Calculated properties

antifluorite Mg₂Ge (+2% uniaxial strain along [001]) was studied in DFT (r2SCAN), where its cell volume per atom equals 22 Å³ per atom. Within SevenNet-l3i5 (machine-learned potential), RuCoAg₂Al₆ intermetallic (P3m1) (-3.6% biaxial strain in the (10-10) plane) is found to have a cell volume per atom of 16 Å³ per atom. C4H7BrINTe2 (Cc) was studied in DFT (PBEsol), where its cell volume per atom equals 16 Å³ per atom. Within rev-vdW-DF2, As₂SSe₂ (R3̄m) (at 8 GPa) is found to have a cell volume per atom of 20 Å³ per atom. Mn₂Fe₃Co₅ intermetallic (P4/mmm) (at 3 GPa) was studied in DFT (PBEsol), where its cell volume per atom equals 10 Å³ per atom. Experimentally, unstrained C6H6 (Pbca) has a volume of 10.30 Å³/atom (150 K, diffraction). Within rVV10, C₆H₆ (Pbca) (+2.25% biaxial strain in the (010) plane) is found to have a cell volume per atom of 10 Å³ per atom. Hf5Os4Co (P4/mmm) (-1.5% biaxial strain in the (001) plane) was studied in SevenNet-l3i5 (machine-learned potential), where its cell volume per atom equals 17 Å³ per atom. ZrAl₆ intermetallic (Fm3̄m) was studied in DFT (PBEsol), where its cell volume per atom equals 18 Å³ per atom.